## Mo2SSe3 [P-3m1]
PBE+D3(BJ) results
cell volume per atom: 19.1 Å3/atom

## MgSn3Zn2O6 [P3m1]
vdW-DF-cx results
formation energy per atom: -1.47 eV/atom

## tricalcium tungstate (Ca3WO6) [R-3, #148], (0001) in-plane biaxial strain of +2%, no out-of-plane cell relaxation
HSE06@PBE results
computed bandgap: 5.12 eV
experimental value: unstrained Ca3WO6 (P21/c): band gap 3.6 eV (powder, diffuse reflectance)

## ordered Mo0.5W0.5S2, atomically thin sheet
PBE results
VBM depth below vacuum: 5.86 eV

## germanium(II) selenide (GeSe), atomically thin sheet, strained +0.5% along both in-plane axes
PBE+D3 results
E(ε) − E(0): 0.364 meV/atom
mean in-plane stress (σxx + σyy)/2 (negative in compression): 0.201 N/m

## ordered Cd0.5Zn0.5Te [R3m, #160], -1% (0001) biaxial strain
LDA results
harmonic average of the effective mass of holes over crystal directions: 0.165 m₀
E(ε) − E(0): 1.694 meV/atom
mean in-plane stress (negative in compression): -0.911 GPa

## A7 elemental antimony, -2.25% (10-10) biaxial strain
PBE results
computed bandgap: 0.00 eV
experimental value: unstrained Sb (amorphous): band gap 0.1 eV

## VSnN2 [R-3m, #166]
PET-OMat-S (machine-learned potential) results
formation energy per atom: -0.15 eV/atom

## Al2Ga4P5As [Pmm2, #25]
r2SCAN results
electron effective mass: 0.37 m₀

## RuZrSr2O6 [P4/mmm, #123]
r2SCAN results
remark: not the ground state
a: 4.055 Å
lattice parameter c: 8.088 Å
density ρ: 5.786 g cm⁻³
mean nearest-neighbour distance: 2.163 Å

## MnTaPSb [P3m1], at 2 GPa
r²SCAN+rVV10 results
electronic DOS in a window of about ±0.2 eV centered on the Fermi energy: 0.440 states/eV per atom
average band velocity magnitude at EF: 3.139 10⁵ m/s
spin polarisation near the Fermi level: -36.89 %
maximum local spin moment: 2.564 Bohr magnetons

## ordered Ga1.5Al0.5NP [Cm, #8], -1.6% strain applied along the [010] axis
r2SCAN results
a: 13.02 Å
unit cell dimension b: 3.448 Å
lattice parameter c: 6.101 Å
density ρ: 4.466 g cm⁻³
mean nearest-neighbour distance: 2.057 Å
shortest P–neighbor distance in the first coordination shell: 2.241 Å